Computed values

[DFT (r2SCAN)] BaLaI4 [C2/c]: atomic volume = 42.2 Å³ per atom; vs measured: volume 40.71 Å³/atom (diffraction)